Simulation summary

NiFe4 (Fmmm), +2% isotropic strain within the (001) plane
functional: MACE-MPA-0 (machine-learned potential)
volume: 12.1 Å³ per atom

TiZrGe2Si2 (P2), +0.5% isotropic strain within the (001) plane
functional: MACE-MPA-0 (machine-learned potential)
volume: 16.3 Å³ per atom

Zr3CN (R-3), -1% isotropic strain within the (0001) plane
functional: PBEsol
volume: 14.4 Å³ per atom

Rb4GaVF12 (P-3m1), +3% uniaxial strain along [0001]
functional: PBEsol
volume: 17.5 Å³ per atom

1T-titanium diselenide (P-3m1)
functional: vdW-DF-cx
volume: 21.6 Å³ per atom
experimental value: volume = 21.60 Å³/atom (diffraction)

ordered Sn0.2Si0.8C (P3m1), uniaxial strain ∥ [0001]: -2%
functional: GFN1-xTB (tight binding)
volume: 11.5 Å³ per atom

Pb4Mn2O7 (Cmce)
functional: PBE+U
volume: 16.3 Å³ per atom

Fe3PtNi3 (R3m)
functional: PBE
volume: 12.2 Å³ per atom

Co2Fe2Mn (Imm2), uniaxial strain ∥ [100]: -3%
functional: PBEsol
remark: doubtful
volume: 10.0 Å³ per atom

Mo2WZrSe2Te6 (Pm), at 8 GPa
functional: LDA
volume: 21.5 Å³ per atom

Chevrel-phase Mo6InSe8 (R-3), +1% biaxial strain in the (0001) plane
functional: PET-OMat-S (machine-learned potential)
volume: 21.8 Å³ per atom

Sn2GePb (Pmm2)
functional: PBEsol
volume: 33.2 Å³ per atom

Ni5PdMn2 (Pmmm)
functional: PET-OMat-S (machine-learned potential)
volume: 11.9 Å³ per atom

InZnScO4 (R3m), +1% isotropic strain within the (0001) plane
functional: PET-OMat-S (machine-learned potential)
volume: 13.2 Å³ per atom

Ge3N2 (R-3m)
functional: PBE
volume: 13.0 Å³ per atom

Ni3Mo2P (P6_3/mmc), -0.75% isotropic strain within the (10-10) plane
functional: PBEsol
volume: 11.6 Å³ per atom